Compound; Symmetry; Case; Functional; Remark; Result; experiment
Al1 In1 N4 Sc2; P3m1; -; PBE; -; calculated band gap 1.9 eV; -
Nb1 O6 Pb2 Ru1; P4/mmm; at 1.5 GPa; PBE; -; "density of states within about 0.2 eV of the Fermi level 0.354 states/eV per atom; largest spin moment on one atom 0.026 μB"; -
elemental antimony; Pm-3m; at 3 GPa; PBE; -; volume 28 Å³ per atom; Sb (Pm-3m) at ambient pressure: volume = 31.55 Å³/atom (diffraction)
Ag1 Br2 K1; P-3m1; -0.75% biaxial strain in the (0001) plane; PBEsol; -; calculated smallest direct gap 2.226 eV; -
Al3 La2 O9 Y1; P4/mmm; -; MACE-MPA-0 (machine-learned potential); -; lowest optical phonon at the zone centre (negative if imaginary) -71.09 cm⁻¹; -
ordered Si0.5Ge0.5; Pmma; -; PW91; -; calculated smallest direct gap 0.618 eV; -
Al2 In1 N4 Sc1; P3m1; at 6 GPa; PBE; -; "lowest optical phonon at the zone centre (negative if imaginary) 80.15 cm⁻¹; mean electronic relative permittivity 5.778"; -
Fe5 Mn2; R-3m; -; MACE-MPA-0 (machine-learned potential); -; volume 11 Å³ per atom; -
B1 lead monoselenide; -; -; GW (G₀W₀@LDA); -; calculated band gap 0.5 eV; band gap = 0.27 eV (approximate)
Ba1 Nb2 O6 Sr1; P4/mmm; -; r²SCAN; -; density of states within about 0.2 eV of the Fermi level 0.259 states/eV per atom; -
La1 Nb1 Se4; P-4m2; at 3 GPa; PBEsol; -; "lattice constant a 4.546 Å; lattice constant c 6.977 Å; density 6.307 g/cm³; mean distance to the nearest neighbour 2.727 Å; shortest distance from Se to its first shell of neighbours 2.592 Å; longest distance from Se to its first shell of neighbours 3.254 Å"; -
Bi1 Li1 O6 Pb2; P4/mmm; -; revPBE; doubtful; density of states within about 0.2 eV of the Fermi level 0.101 states/eV per atom; -
As1 Ga1 In1 P1; C2; I212121 order; PBE; -; calculated band gap 0.2 eV; -
ordered Sn0.5Ge0.3Si0.2; Cm; -; PET-MAD-S 1.6 (machine-learned potential); -; formation energy 0.1 eV per atom; -
Pb1 S1 Se1 Zn1; P3m1; +0.75% uniaxial strain along [1-100]; PBE+D3(BJ); -; "lattice constant a 3.937 Å; lattice constant c 15.16 Å; density 6.290 g/cm³; mean distance to the nearest neighbour 2.555 Å; shortest distance from Se to its first shell of neighbours 2.763 Å; longest distance from Se to its first shell of neighbours 2.810 Å"; -
Bi3 Ca1; Pm-3m; -; WC; -; bulk modulus 51 GPa; -